First-principles data

L21 SnCo2Hf, Co-site Fe, 1 out of 16 by MACE-MPA-0 (machine-learned potential) -> energy of substitution 0.20 eV
D019 Co3Mo (P63/mmc), Mo-site Ni, 1 out of 6 by DFT-PBEsol (remark: doubtful: the average over energy may be far from the value at the Fermi level itself, and can even change the other way) -> DOS within ~0.4 eV of EF 1.062 states/eV per atom
AgCd2AlS4 (I-42m), (100) surface, 11.5 Å film by DFT-PBEsol -> calculated Eg (direct) 1.485 eV
AuV8(110) (I4/mmm), 12.5-Å-thick slab by vdW-DF3-opt1 -> DOS within ~0.2 eV of EF 1.399 states/eV per atom
AlCuNiNb (F-43m), neutral Ni vacancy, 32-atom supercell, elemental reference states by r2SCAN+rVV10 -> ΔEf 1.64 eV
AlRh3Ca2 (R-3m), Al-site Zn, 1 out of 4 by DFT-HSE06 -> energy of substitution 1.12 eV
CuUAs2(100) (P4/nmm), 5.9-Å-thick slab by DFT-PBEsol -> average nearest-neighbor distance 2.597 Å, distance between the top and bottom atomic planes of the slab 3.947 Å, smallest interatomic separation 2.387 Å
MgO2 (Pa-3), Be substituting for O, 12.5% Be by DFT-HSE06 -> calculated maximum gap around the Fermi energy 3.538 eV, calculated highest occupied to lowest unoccupied eigenvalue gap 3.538 eV; vs experiment: MgO2 (Pa-3): optical gap = 4.41 eV (nanostructure, UV-Vis absorption)
BNbO4(110) (F-43m), 8.1-Å-thick slab by DFT-PBEsol -> E_vac − E_VBM 6.05 eV
HgBaAsF(100) (P4/nmm), 4.4-Å-thick slab by DFT-HSE06 -> E_vac − E_CBM 2.97 eV
YbGa (Pm-3m) by DFT-r2SCAN -> average volume per atom 22.4 Å^3/atom; vs experiment: YbGa (P4/mmm): volume = 22.97 Å³/atom (diffraction)
TiCl2 (R3m) by r2SCAN+rVV10 (remark: doubtful) -> mh* (harmonic average over directions) 1.342 m₀
Au2KRbS2 (Amm2), S-site P (6-fold site), 1 out of 8 by DFT-HSE06 -> energy of substitution 1.70 eV
Al2Cu2Ni(010) (Cm), 5.3-Å-thick slab by optB86b-vdW (remark: doubtful) -> DOS within ~0.2 eV of EF 0.383 states/eV per atom
ZnAg5Mg4 (P4/mmm) by DFT-HSE06 -> calculated bandgap 0.00 eV
Al4InAu3Ca2 (P-4m2) by rVV10 -> DOS within ~0.4 eV of EF 0.405 states/eV per atom
Ag2CaSr2 (P4/mbm), neutral Ag on the Ca site, 30-atom supercell, elemental reference states by DFT-r2SCAN -> ΔEf 0.27 eV
Ga2Ni3IrMn2 (P-4m2) by DFT-PBEsol -> DOS within ~0.4 eV of EF 0.615 states/eV per atom, spin polarization around the Fermi energy 17.81 %, largest local magnetic moment (spin contribution) 3.229 μ_B
AlGa2Pd4Sc(10-10) (R-3m), 6.3-Å-thick slab by DFT-r2SCAN -> E_surf 1.43 J m⁻²
TaMo3S4Se4, P substituting for S (site 2 of 4) in a sheet, 1 in 12 by DFT-r2SCAN -> lattice parameter a 3.311 Å, unit-cell parameter b 11.43 Å, vertical distance between the top and bottom atoms 3.511 Å, average distance from the dopant site to its 3 nearest neighbors 2.375 Å, change in the in-plane area per atom 0.406 %
AgTi3(100) (P4/nmm), 8.6-Å-thick slab by HSE03 -> work function Φ 3.43 eV
Ni3C(11-20) (P6322), 11.3-Å-thick slab by HISS -> work function Φ 4.70 eV
MgBeSi2P4 (I-4) by optB86b-vdW -> electron effective mass 0.40 m₀
NiK2O2(110) (I4/mmm), 5.5-Å-thick slab by LDA+U -> E_vac − E_CBM 2.26 eV